DFT results

crystal & symmetry & system & method & remark & result & expt. \\
\hline
Li3Zn4NbS8 & P2 & - & r2SCAN & - & volumetric mass density 3.20 g/cm3; formation energy ΔE$_{cp}$ relative to the most competing phases 88 meV atom⁻¹; energy of cohesion 3.62 eV atom⁻¹ & - \\
Zn$_{2}$YNdAs$_{2}$O$_{2}$ & R3m, no. 160 & - & r2SCAN & - & formation energy per atom -2.01 eV atom⁻¹ & - \\
TaGaYBaN$_{3}$ & P2$_{1}$/m, no. 11 & - & PBEsol & - & bulk modulus 88 GPa & - \\
ThP$_{2}$O$_{7}$ & P2$_{1}$2$_{1}$2$_{1}$, no. 19 & - & r2SCAN & - & volumetric mass density 3.87 g/cm3; energy of cohesion 6.23 eV atom⁻¹ & ThP2O7 (α, cubic, Pa-3): density 4.06 g/cm³ (powder) \\
Ti6NiSb6 & P31m & no spin & r2SCAN & - & formation energy per atom -0.55 eV atom⁻¹ & - \\
Cr$_{3}$In$_{2}$O$_{12}$ & Ia$\bar{3}$d, no. 230 & - & r2SCAN & - & cell volume per atom 15.1 Å³/atom & - \\
InAgTe$_{2}$ & I$\bar{4}$2d, no. 122 & - & G0W0 with spin-orbit coupling & - & computed band gap 0.78 eV & band gap 0.95 eV (photoconductivity) \\
LaBO$_{3}$ & R$\bar{3}$c, no. 167 & (01$\bar{1}$8) surface & r²SCAN+rVV10 & a learned potential puts a cut that couldn't be used 0.29 J/m² lower & depth of the valence band maximum below the vacuum level in semilocal DFT 5.11 eV; χ (semilocal DFT) -0.03 eV & - \\
Be$_{7}$MgSi$_{8}$N$_{16}$ & P1, no. 1 & - & a calculation of effective masses (r²SCAN on HSE06's structure, without spin-orbit coupling) & - & splitting between the top two valence bands at the VBM 0.13 eV & - \\
Zn$_{3}$Sr$_{2}$O$_{5}$ & Immm, no. 71 & - & HSE06 & - & cell volume per atom 13.0 Å³/atom & - \\
Au$_{2}$Ta$_{3}$ & I4/mmm, no. 139 & (001) surface & r²SCAN+rVV10 & - & work function 4.98 eV & - \\
Pt$_{3}$Ag$_{3}$O$_{8}$ & P4$_{1}$2$_{1}$2, no. 92 & - & r2SCAN & - & formation energy per atom -0.46 eV atom⁻¹ & - \\
AlW$_{8}$Hf & P4/m, no. 83 & - & r2SCAN & - & G 119 GPa; E-modulus 310 GPa & - \\
Ga$_{3}$ZnMo$_{6}$N$_{2}$ & R32, no. 155 & - & r2SCAN & - & cell volume per atom 13.1 Å³/atom & - \\
NbZrSr$_{2}$Rb$_{4}$O$_{7}$N & Pc, no. 7 & - & r²SCAN+U ΔSCF, scaled to measurement & - & estimated position of the lowest-energy 4f–5d absorption of trivalent cerium 2.22 eV & - \\
Tl$_{3}$Pd$_{5}$ & Cmcm, no. 63 & (100) surface & r2SCAN & - & surface formation energy 0.88 J/m² & - \\
KZr2Ir3Pd2Al2SbAs & P3m1 & - & r2SCAN & - & net magnetic moment μ 0.00 μ_B/atom & - \\
PaAlBa$_{2}$O$_{6}$ & Fm$\bar{3}$m, no. 225 & N replacing O & the study of a defect (r²SCAN, against HSE06's band edges) & - & classical energy barrier to non-radiative capture at the defect 1.12 eV & - \\
Al$_{7}$Pd$_{16}$Hf$_{6}$ & Fm$\bar{3}$m, no. 225 & - & LDA & - & formation energy per atom -0.88 eV atom⁻¹ & - \\
CuReO4 & P3121 & - & r2SCAN & - & bulk modulus 8 GPa & CuReO4 (I41cd): bulk modulus 26 GPa (295 K, synchrotron X-ray diffraction in a diamond anvil cell with helium) \\
In$_{3}$AgAs$_{2}$S$_{2}$ & P$\bar{4}$m2, no. 115 & (001) surface & r²SCAN+rVV10 & may be polar & surface formation energy 0.96 J/m² & - \\
PbO & R$\bar{3}$, no. 148 & (10$\bar{1}$0) surface & r2SCAN & - & surface formation energy 0.23 J/m² & - \\
VAl$_{2}$Li$_{2}$O$_{5}$ & P$\bar{1}$, no. 2 & neutral vacant vanadium site & r2SCAN & - & M$_{tot}$(with vacancy) − M$_{tot}$(pristine) 1 Bohr magnetons & - \\
TiAlTeSe$_{2}$Cl & P$\bar{3}$m1, no. 164 & - & r²SCAN+D4 & - & cell volume per atom 26.0 Å³/atom & - \\
CsFeTi2O6 & Immm & - & r²SCAN+U & - & volumetric mass density 4.27 g/cm3; formation energy ΔE$_{cp}$ relative to the most competing phases 2 meV atom⁻¹ & - \\
TaLa$_{3}$SeS$_{6}$ & P6$_{3}$, no. 173 & - & r2SCAN & - & bulk modulus 56 GPa & - \\
Cu$_{15}$O$_{8}$ & R$\bar{3}$m, no. 166 & - & r²SCAN+U+rVV10 & - & cell volume per atom 12.9 Å³/atom & - \\
MgSc4Al6O16 & P2/c & - & DD-r²SCANH & - & lowest direct band-to-band transition energy minus band gap in DD-r2SCANH 0.13 eV & - \\
Ta$_{7}$ThLa$_{7}$SiO$_{32}$ & P1, no. 1 & - & PBEsol & - & net magnetic moment μ 0.00 μ_B/atom & - \\
GdKO$_{2}$ & R$\bar{3}$m, no. 166 & - & an estimate of Ce³⁺'s light (r²SCAN+U ΔSCF and a learned potential's force constants) & - & predicted Stokes shift ΔS of the Ce³⁺ activator 0.33 eV; est. emission FWHM per band (Ce³⁺ doublet, 300 K) 249 meV & - \\
NbFeCa$_{2}$O$_{6}$ & P2$_{1}$/c, no. 14 & - & r²SCAN+U & - & volumetric mass density 4.61 g/cm3; formation energy ΔE$_{cp}$ relative to the most competing phases -20 meV atom⁻¹ & - \\
Pt$_{4}$SrP$_{6}$ & R$\bar{3}$, no. 148 & - & r2SCAN & - & bulk modulus 155 GPa & - \\